HSE06 hybrid DFT gives KCuRhBr6 (space group No. 5) a calculated minimum direct energy gap of 1.84 eV.

HSE06 hybrid DFT predicts that Li3AgZr2S6 (space group No. 12) has a calculated minimum direct energy gap of 1.38 eV and a calculated energy gap including spin-orbit interaction of 1.26 eV.

r²SCAN+rVV10 predicts that Na2ThTe3 (space group No. 12) has a calculated minimum direct energy gap of 2.02 eV and a calculated energy gap including spin-orbit interaction of 1.83 eV.

HSE06 hybrid DFT gives BaSe3 (space group Cmcm) a calculated minimum direct energy gap of 0.92 eV and a calculated energy gap including spin-orbit interaction of 0.91 eV. As measured, BaSe3 (P-421m) has a smallest direct gap of 1.7 eV (powder, optical absorption edge) and a band gap of 1.6 eV (powder, optical absorption edge).

r²SCAN+U gives SrCrF6 (space group R-3) a calculated minimum direct energy gap of 1.26 eV.

HSE06 hybrid DFT predicts that BaCeCuS3 (space group Cmcm) has a calculated minimum direct energy gap of 2.32 eV. In experiments on BaCeCuS3 (orthorhombic Eu2CuS3 type, Pnma), the band gap is 1.8 eV (powder, 300 K, UV-vis absorption).

HSE06 hybrid DFT gives ordered Sn0.5Si0.5F3 (space group No. 225) a calculated minimum direct energy gap of 6.40 eV, a calculated energy gap including spin-orbit interaction of 6.06 eV and a calculated minimum direct band gap with spin-orbit coupling of 6.34 eV.

r2SCAN meta-GGA predicts that CdInIO6 (space group No. 163) has a calculated minimum direct energy gap of 1.94 eV and a calculated energy gap including spin-orbit interaction of 1.76 eV.

HSE06 hybrid DFT gives C17H13ClO6 (space group No. 2) a calculated minimum direct energy gap of 4.96 eV and a calculated energy gap including spin-orbit interaction of 4.94 eV.

HSE06 hybrid DFT predicts that K3Mg2AsO6 (space group No. 12) has a calculated minimum direct energy gap of 5.12 eV and a calculated energy gap including spin-orbit interaction of 4.88 eV.

HSE06 hybrid DFT predicts that FrCoO2 (space group No. 63) has a calculated minimum direct energy gap of 3.82 eV and a calculated energy gap including spin-orbit interaction of 3.75 eV.

HSE06 hybrid DFT predicts that NaHgGaF6 (space group No. 163) has a calculated minimum direct energy gap of 5.00 eV, a calculated energy gap including spin-orbit interaction of 4.83 eV and a calculated minimum direct band gap with spin-orbit coupling of 4.83 eV.

HSE06 hybrid DFT predicts that C4H6NO5Rh (space group No. 14) has a calculated minimum direct energy gap of 2.40 eV and a calculated energy gap including spin-orbit interaction of 2.40 eV.

r²SCAN+rVV10 gives Cs2Ca2BiAs (space group No. 99) a calculated minimum direct energy gap of 1.71 eV and a calculated energy gap including spin-orbit interaction of 1.27 eV.

HSE06 hybrid DFT predicts that K2Tl2Se2S (space group No. 12) has a calculated minimum direct energy gap of 0.59 eV, a calculated energy gap including spin-orbit interaction of 0.43 eV and a calculated minimum direct band gap with spin-orbit coupling of 0.57 eV.

HSE06 hybrid DFT gives C12H10O2 (space group P21/c) a calculated minimum direct energy gap of 3.27 eV and a calculated energy gap including spin-orbit interaction of 3.27 eV.